KAuSe2 (P4/mbm): calculated and measured properties

### Volume
| source | value | notes |
|---|---|---|
| PBEsol | 27.1 Å³/atom | calculated |
| optB86b-vdW | 27.13 Å³/atom | calculated |
| SCAN | 27.44 Å³/atom | calculated |
| LDA | 25.2 Å³/atom | calculated |
| MACE-MPA-0 (machine-learned potential) | 30.07 Å³/atom | calculated |
| HISS | 28.22 Å³/atom | calculated |
| r2SCAN | 27.91 Å³/atom | calculated |
| HSE06 | 28.7 Å³/atom | calculated |
| r2SCAN+D3(BJ) | 26.85 Å³/atom | calculated |
| r2SCAN+rVV10 | 26.87 Å³/atom | calculated |
| optB88-vdW | 27.35 Å³/atom | calculated |
| MS1 | 28.89 Å³/atom | calculated |
| PBE | 29.25 Å³/atom | calculated |
| PET-OMat-S (machine-learned potential) | 29.18 Å³/atom | calculated |
| lab | 27.16 Å³/atom | diffraction |

### Lattice constant c
| source | value | notes |
|---|---|---|
| r2SCAN | 3.694 Å | calculated |
| HSE06 | 3.691 Å | calculated |
| lab | 3.665 Å | diffraction |

### Lattice constant a
| source | value | notes |
|---|---|---|
| r2SCAN | 7.777 Å | calculated |
| HSE06 | 7.888 Å | calculated |
| lab | 7.699 Å | diffraction |

### Highest zone-center phonon (calculated without LO-TO splitting)
| source | value | notes |
|---|---|---|
| r2SCAN+D3(BJ) | 227.8 cm⁻¹ | calculated |
| PBEsol | 226.7 cm⁻¹ | calculated |
| PET-OMat-S (machine-learned potential) | 221.2 cm⁻¹ | calculated |
| r2SCAN+rVV10 | 227 cm⁻¹ | calculated |
| HISS | 244.3 cm⁻¹ | calculated |
| HSE06 | 233.5 cm⁻¹ | calculated |
| PET-MAD-S 1.6 (machine-learned potential) | 225.2 cm⁻¹ | calculated |
| optB88-vdW | 213.8 cm⁻¹ | calculated |
| r2SCAN | 225.7 cm⁻¹ | calculated |
| BEEF-vdW | 207.3 cm⁻¹ | calculated |
| lab | 231 cm⁻¹ | far-infrared absorption |